Simulation summary

Q: What does PBE+D3(BJ) give for Hf₂SSeTe₂ (space group #8) (biaxial ε_∥ = -1%, (100) plane)?
A: The density of states within about 0.4 eV of the Fermi level is 0.220 states/eV per atom, the energy relative to the unstrained cell is 1.825 meV/atom and the mean in-plane stress, positive in tension is -1.076 GPa.

Q: What does DFT (LDA) give for Rb₂As₃ (space group #69) (remark: doubtful: it includes the strain energy of another functional's geometry)?
A: The energy of formation is -0.4 eV per atom.

In the lab, unstrained Mo2N (I41/amd) shows a volume of 11.76 Å³/atom (diffraction).
Task: estimate the PET-OMAD-S (machine-learned potential) result for tetragonal dimolybdenum nitride (biaxial ε_∥ = -1.5%, (001) plane).
Answer: volume 12 Å³ per atom

Task: estimate the rev-vdW-DF2 result for GaAlBSb₃ (space group #8).
Answer: energy of formation 0.3 eV per atom

Task: estimate the DFT (PBEsol) result for Ca₃PBi (space group #221).
Answer: volume 31 Å³ per atom

Q: What does HSE06@PBE give for ZrGeSi₂O₈ (space group #6)?
A: The calculated band gap is 3.5 eV.

Q: What does DFT (PBEsol) give for Bi₃Se₄Br (space group #12) (-1.6% [010] uniaxial strain)?
A: The volume is 28 Å³ per atom.

Task: estimate the DFT (PBE) result for YCo₄Ni (space group #187).
Answer: lattice constant a 4.901 Å, lattice constant c 3.960 Å, density 7.727 g/cm³ and mean distance to the nearest neighbour 2.498 Å

Task: estimate the PBE+U result for NaTlV2O6 (space group C2/c).
Answer: largest spin moment on one atom 0.000 μB

Task: estimate the MACE-MPA-0 (machine-learned potential) result for CaZn3O4 (space group Pm).
Answer: bulk modulus 106 GPa

Q: What does PET-MAD-S 1.6 (machine-learned potential) give for Y2Sc5N7 (space group R-3m)?
A: The energy of formation is -2.1 eV per atom.

Q: What does DFT (PBEsol) give for SnSiC₂ (space group #186)?
A: The lowest optical phonon at the zone centre (negative if imaginary) is 82.68 cm⁻¹ and the mean electronic relative permittivity is 8.363.

Q: What does WC give for CuGaOSe (space group #160)?
A: The calculated band gap is 0.0 eV.

As measured, Mn (I-43m) at ambient pressure has a volume of 12.20 Å³/atom (diffraction).
Task: estimate the MEAM (force field) result for Mn (space group Fmmm) (at 10 GPa).
Answer: volume 12 Å³ per atom

Q: What does PBE+D3(BJ) give for TiSeTe (space group #164) (biaxial ε_∥ = +1%, (0001) plane)?
A: The volume is 24 Å³ per atom.

Q: What does DFT (PBE) give for CaPd₅ (space group #191)?
A: The elastic constant C33 is 222.5 GPa, the elastic constant C44 is 49.57 GPa, the Poisson's ratio (Hill average) is 0.309, the longitudinal speed of sound in a polycrystal is 4.621 km/s, the transverse speed of sound in a polycrystal is 2.429 km/s and the elastic Debye temperature is 306.3 K.